Calculated properties

| Crystal | Space group | Case | Theory | Remark | Result | measured |
|---|---|---|---|---|---|---|
| rhombohedral Ca3SiO5 | R3m | N substituting for O (site 6 of 9), 1 in 15 | DFT (r2SCAN) | - | theoretical widest DOS gap near the Fermi level E_F 3.764 eV; theoretical HOMO-LUMO energy gap ΔE_HL 0.000 eV | - |
| magnesium silicon nitride | P3m1, No. 156 | - | PET-OMAD-S (machine-learned potential) | - | bulk modulus B 157 GPa | MgSiN2 (Pna21): bulk modulus = 184 GPa (powder) |
| fcc ruthenium | - | B_i^{0}, supercell of 36 atoms | DFT (r2SCAN) | - | largest displacement magnitude among host-lattice atoms 0.149 Å | - |
| Ga4AlSb5(100) surface | Imm2, No. 44 | 4.3 Å thin film | PBEsol+D3 | - | E_vac − E_CBM 3.9 eV | - |
| GeSb2Se2Te2 | R3m, No. 160 | two-dimensional (2D) nanosheet, 1 ML | rev-vdW-DF2 | - | theoretical E_gap 0.2 eV | - |
| GeSnO4 | Cmmm, No. 65 | - | HSE06@PBE | - | theoretical direct gap E_g,dir 2.348 eV | - |
| W2MoSi6 | Fmmm, No. 69 | - | DFT (PBE) | - | G_VRH 187.0 GPa; isotropic Young's modulus in the Voigt–Reuss–Hill (VRH) scheme 434.4 GPa | - |
| β-indium monoselenide | - | two-dimensional (2D) nanosheet, 2 ML | PBEsol+D3(BJ) | - | E_vac − E_VBM 5.7 eV | - |
| Nb4Se7Te | P3m1, No. 156 | Ta_Nb (site 4 of 4), substituted fraction x = 1/12 | PBE+D3(BJ) | - | a 3.447 Å; length of lattice vector c 24.84 Å; mean dopant–neighbour distance over the 6 closest atoms 2.595 Å; atomic volume change ΔΩ/Ω_0 0.110 % | - |
| CaF2-type cobalt disilicide | - | Si_Co^{0}, supercell of 24 atoms | PW91 | - | DOS within ~0.4 eV of E_F 0.266 states/eV per atom | - |
| TaNbO5(010) surface | P21/m, No. 11 | 7.7 Å thin film | HSE06@PBE | - | E_vac − E_VBM 7.7 eV | - |
| V6O7F5 | Amm2 | - | DFT (PBE) | - | DOS within ~0.4 eV of E_F 0.493 states/eV per atom; degree of spin polarisation around E_F 99.41 %; largest local spin magnetic moment μ_spin 2.026 μB | - |
| MgIr2Si(110) surface | Fm-3m, No. 225 | 4.2 Å thin film | optB88-vdW | - | E_vac − E_F 4.6 eV | - |
| IrCoSi4(11-20) surface | R-3m, No. 166 | 5.8 Å thin film | DFT (PBEsol) | - | surface energy σ 1.7 J/m² | - |
| L21 Co2CrSi | - | - | DFT (r2SCAN) | - | DOS within ~0.2 eV of E_F 0.458 states/eV per atom; avg. Fermi velocity v_F 2.536 10⁵ m/s; degree of spin polarisation around E_F 99.92 %; largest local spin magnetic moment μ_spin 2.073 μB | - |
| lanthanum yttrium oxide | P3m1, No. 156 | Pb_Y, substituted fraction x = 1/6 | SevenNet-0 (machine-learned potential) | - | substitution energy E_sub 6.4 eV | - |
| GeSi5N8 | Pm | C substituting for N (site 6 of 8), 1 in 16 | SevenNet-l3i5 (machine-learned potential) | - | substitution energy E_sub 3.5 eV | - |
| dinickel silicide(010) surface | Pnma, No. 62 | 3.7 Å thin film | DFT (PBE) | - | E_vac − E_F 4.6 eV | Ni2Si (Pnma): work function = 4.79 eV (polycrystal) |
| MgSn2O3 | P21/m | (010) surface, 6.0 Å film | DFT (PBE) | - | surface energy σ 0.5 J/m² | - |
| silver sulphide(010) surface | Cmcm, No. 63 | 14.8 Å thin film | DFT (r2SCAN) | - | E_vac − E_VBM 6.1 eV | - |
| Zn2C(001) surface | P42/mnm, No. 136 | 4.9 Å thin film | DFT (PBEsol) | - | surface energy σ 1.7 J/m² | - |
| hexagonal lithium phosphide | - | As_P, +2% biaxial strain in the (0001) plane, 1/18 doping | AM05 | doubtful: it includes the strain energy of another functional's geometry | substitution energy E_sub -0.1 eV | - |
| Co3NiSi4 | P21 | (001) surface, 8.9 Å film | DFT (r2SCAN) | doubtful: it includes the strain energy of another functional's geometry | surface energy σ 1.6 J/m² | - |
| VB2 | - | (11-20) film, about 8 Å thick, with Ta for the outermost V | WC | - | theoretical E_gap 0.0 eV | - |